Calculated properties

Task: estimate the r2SCAN result for the hafnium nitride Hf₄N in Cmmm.
Answer: volume 18.5 Å³ per atom

Q: What does mBEEF give for GaCuSiO₄ in Imma?
A: The volume is 9.8 Å³ per atom.

Task: estimate the r2SCAN result for VPd₂Zn intermetallic in P4/mmm.
Answer: volume 13.9 Å³ per atom

Task: estimate the rVV10 result for Hf₂Se₃Te in P3m1 ([1-100] axis strained uniaxially by -2.25%).
Answer: volume 26.8 Å³ per atom

Task: estimate the PBEsol result for RbBaSrO6I in R3.
Answer: volume 18.2 Å³ per atom

Q: What does PBEsol give for the tantalum vanadium iridium oxide TaVIr₂O₈ in Immm?
A: The volume is 10.7 Å³ per atom.

Q: What does PET-OMat-S (machine-learned potential) give for Al6PAs3Sb2 in P3m1?
A: The volume is 25.2 Å³ per atom.

Task: estimate the PET-OMAD-S (machine-learned potential) result for CuAl3 in C2/c.
Answer: volume 14.7 Å³ per atom

Task: estimate the PET-OMAD-S (machine-learned potential) result for the titanium tantalum carbide TiTaC₂ in P4mm.
Answer: volume 10.4 Å³ per atom

Task: estimate the MACE-MPA-0 (machine-learned potential) result for the silver thallium telluride AgTlTe in P-6m2.
Answer: volume 31.9 Å³ per atom
When AgTlTe (Pnma) is measured, the volume is 27.63 Å³/atom (diffraction).

Task: estimate the OFR2 result for ZnInCd₃ intermetallic in Cm.
Answer: volume 22.4 Å³ per atom

Task: estimate the SG4 result for ZrRuPtZn in Pmmm.
Answer: volume 15.3 Å³ per atom

Q: What does PBEsol+D3(BJ) give for carborundum in Cmmm (pressure: 9 GPa)?
A: The volume is 13.2 Å³ per atom.
In the lab, SiC (51-layer polytype, R3m) at ambient pressure shows a volume of 10.34 Å³/atom (diffraction).

Q: What does AM05 give for SrCaNb2N2O4 in I4mm?
A: The volume is 13.7 Å³ per atom.

Task: estimate the WC result for Sn₃SeTe₂ in P-3m1.
Answer: volume 30.1 Å³ per atom

Q: What does r2SCAN give for Y₂Ir₂In intermetallic in Immm?
A: The volume is 21.5 Å³ per atom.

Q: What does rev-vdW-DF2 give for Mg3BN3 in P63/mmc?
A: The volume is 12.8 Å³ per atom.
In experiments on Mg3BN3 (P63/mmc), the volume is 12.46 Å³/atom (diffraction).

Task: estimate the CHGNet 0.3.0 (machine-learned potential) result for InCuSSe in I2₁2₁2₁ ([001] axis strained uniaxially by -2.25%).
Answer: volume 23.4 Å³ per atom

Task: estimate the PBEsol result for AlB2-type ZrB2 in P6/mmm.
Answer: volume 10.1 Å³ per atom
In experiments on it, the volume is 10.18 Å³/atom (diffraction).

Q: What does PBEsol give for CsCl-type HgLi in Pm-3m?
A: The volume is 17.4 Å³ per atom.
As measured, it has a volume of 17.76 Å³/atom (diffraction).

Task: estimate the TM result for Al₄P₃N in Pm-3m.
Answer: volume 14.1 Å³ per atom

Q: What does PBEsol give for the scandium aluminum nitride Sc₂AlN₃ in Immm (pressure: 10 GPa)?
A: The volume is 9.9 Å³ per atom.

Q: What does HSE06 give for B₂AsN in P-4m2?
A: The volume is 9.4 Å³ per atom.

Task: estimate the HSE06 result for the indium gallium antimonide In₃GaSb₄ in I-42m.
Answer: volume 33.4 Å³ per atom

Task: estimate the HSE06+D3(BJ) result for Zr₃HfSe₆Te₂ in P3m1 (ε_biax = +0.75% in the (0001) plane).
Answer: volume 25.1 Å³ per atom

Q: What does HSE06 give for Ir2InGa in P4/mmm?
A: The volume is 15.2 Å³ per atom.

Q: What does LDA give for Mg₄GeSe₃S₂ in Cm?
A: The volume is 19.0 Å³ per atom.

Q: What does PBEsol give for the titanium gold nitride Ti₃AuN in Pm-3m (ε_biax = +3% in the (001) plane)?
A: The volume is 14.2 Å³ per atom.

Task: estimate the PBEsol result for Li4AgCl5 in R3m.
Answer: volume 21.2 Å³ per atom

Task: estimate the PET-MAD-S 1.6 (machine-learned potential) result for the cesium rubidium platinum hydride CsRb₃Pt₂H₄ in Amm2.
Answer: volume 23.6 Å³ per atom

Q: What does r2SCAN give for the titanium vanadium indium carbide TiV₃In₂C₂ in P3m1?
A: The volume is 13.6 Å³ per atom.

Q: What does PBEsol give for Ca₂IrRhAg intermetallic in Cm?
A: The volume is 20.7 Å³ per atom.